Simulation summary

According to MACE-MPA-0 (machine-learned potential), monoclinic Zn4TaSrSb4 [P2/m, #10] has a bulk modulus of 62 GPa.
At the DFT (PBEsol) level, rhombohedral V2Hf3N5 [R-3m, #166] (ε_biax = +2% in the (0001) plane) shows a strain normal to the (0001) plane of -1.714 %.
At the DFT (PBEsol) level, orthorhombic AlGaNP [Pmm2, #25] (ε_biax = +1% in the (001) plane) shows a volume of 15.2 Å³/atom.
At the rev-vdW-DF2 level, cubic silver [Im-3m, #229] shows a density of states within about 0.2 eV of the Fermi level of 0.282 states/eV per atom and a mean Fermi velocity of 13.91 10⁵ m/s.
At the rVV10 level, GeBi4Te7 [P-3m1] (at 6 GPa) shows a calculated smallest direct gap of 0.315 eV. As measured, GeBi4Te7 (P-3m1) at ambient pressure has a band gap of 0.22 eV (0 K, intrinsic conductivity against temperature).
According to PET-OMAD-S (machine-learned potential), a two-dimensional crystal of molybdenum disulfide (biaxially strained in plane by -0.8%) has an energy relative to the unstrained cell of 1.821 meV/atom and a mean in-plane stress, positive in tension of -1.299 N/m.
At the MACE-MPA-0 (machine-learned potential) level, tetragonal ordered Mg0.5Hg0.25Zn0.25O [I4mm, #107] shows a shear modulus (Hill average) of 45.75 GPa, a Young's modulus (Hill average) of 122.0 GPa, a highest zone-centre vibration of the computed cell of 528.3 cm⁻¹ and an energy relative to the P4mm order with 29% unlike pairs of -3.455 meV/atom.
According to PET-MAD-S 1.6 (machine-learned potential), orthorhombic Si2CGe [Pmn21, #31] ((001) biaxial strain, ε_∥ = +1.5%, ε_⊥ = 0) has an energy relative to the unstrained cell of 6.552 meV/atom and a mean in-plane stress, positive in tension of 4.559 GPa.
According to vdW-DF-cx, monoclinic ordered CdTe0.5Se0.5 [Cm, #8] (uniaxially strained by -1.5% along [010]) has an electron effective mass of 0.06 m_e.
At the DFT (PBEsol) level, a sheet of Sn3Se5S (+2% biaxial strain in its plane) (remark: doubtful) shows an electron affinity of 5.32 eV.
At the DFT (PBEsol) level, trigonal IrPd [P-3m1, #164] shows a volume of 14.4 Å³/atom.
According to PET-OMat-S (machine-learned potential), PdHfO3 [R-3] (remark: without LO-TO splitting) has a highest zone-center phonon of 627 cm-1.